We ran r2SCAN on ordered Si0.5Ge0.25Sn0.25 (P3m1) and found that its volume per atom is 24.1 A^3/atom.
We ran PET-OMat-S+D3(BJ) (machine-learned potential) on ordered BiTe0.5Se0.5 (P3m1) ((0001) biaxial strain, ε = -1%) and found that its volume per atom is 31.3 A^3/atom.
We ran PBE on cubic Laves phase SrPd2 (Fd-3m) and found that its volume per atom is 20.8 A^3/atom. Experiment gives it a volume of 19.97 Å³/atom (diffraction).
We ran r2SCAN on yttrium tantalate (YTaO4) (P-4m2) and found that its volume per atom is 11.4 A^3/atom. As measured, YTaO4 (P2/c) has a volume of 12.22 Å³/atom (diffraction).
When AlBNP (P-6m2) ((0001) biaxial strain, ε = +0.75%) is calculated with PBE+D3, the volume per atom is 14.9 A^3/atom.
When TiHfSrBaO6 (P4/nmm) is calculated with CHGNet 0.3.0 (machine-learned potential), the volume per atom is 13.7 A^3/atom.
When Sr5Ge3H (I4/mcm) is calculated with PBE, the volume per atom is 29.2 A^3/atom.
When orthorhombic GeS (Pnma) is calculated with rev-vdW-DF2, the volume per atom is 20.9 A^3/atom. When GeS (Pnma) is measured, the volume is 20.48 Å³/atom (diffraction).
We ran PET-OMat-S (machine-learned potential) on ordered Ge0.9Si0.1 (Imm2) and found that its volume per atom is 23.5 A^3/atom.
We ran SCAN on In5N3As2 (I-4m2) and found that its volume per atom is 20.0 A^3/atom.
We ran PBE on ZnCNi3 (Pm-3m) and found that its volume per atom is 10.7 A^3/atom.
When ZrHf2CN2 (Imm2) is calculated with LDA, the volume per atom is 11.6 A^3/atom.
We ran PET-OMat-S (machine-learned potential) on beta-pyrochlore Os2RbO6 and found that its volume per atom is 15.0 A^3/atom. In the lab, it shows a volume of 14.34 Å³/atom (2 K, diffraction).
We ran PBEsol on t-hafnium oxide (uniaxial [001] strain of -1%) and found that its volume per atom is 10.8 A^3/atom. In the lab, unstrained HfO2 (P21/c) shows a volume of 11.53 Å³/atom (diffraction).
When PbTlI2Br (P4/mmm) (at 3 gigapascals) is calculated with PET-MAD-S 1.6 (machine-learned potential), the volume per atom is 40.9 A^3/atom.
We ran PBEsol on LiYSi (P-62m) and found that its volume per atom is 19.5 A^3/atom.
When CuScS2 (P3m1) (at 3 gigapascals) is calculated with PET-MAD-S 1.6 (machine-learned potential), the volume per atom is 17.6 A^3/atom. When CuScS2 (P3m1) at ambient pressure is measured, the volume is 18.40 Å³/atom (diffraction).
When Cu3Ag2 (R-3m) is calculated with SevenNet-l3i5 (machine-learned potential), the volume per atom is 14.4 A^3/atom.
When ZnCuO2 (F-43m) is calculated with SevenNet-0 (machine-learned potential), the volume per atom is 12.0 A^3/atom.
When Ag5CuSn2 (Pm) is calculated with r2SCAN, the volume per atom is 18.1 A^3/atom.
We ran PET-OMat-S (machine-learned potential) on ordered W0.5Mo0.5Co3 (P-6m2) (at 20 gigapascals) and found that its volume per atom is 10.7 A^3/atom.
We ran PBEsol on PZT 50/50 (Pb2ZrTiO6) (P4mm) and found that its volume per atom is 13.4 A^3/atom.
We ran PET-MAD-S 1.6 (machine-learned potential) on ruthenium dioxide (RuO2) (P42/mnm) (uniaxial [001] strain of -1%) and found that its volume per atom is 10.4 A^3/atom. In the lab, unstrained RuO2 (P42/mnm) shows a volume of 10.46 Å³/atom (diffraction).
We ran CHGNet 0.3.0 (machine-learned potential) on Zr2CaSrO6 (P4/mmm) and found that its volume per atom is 14.6 A^3/atom.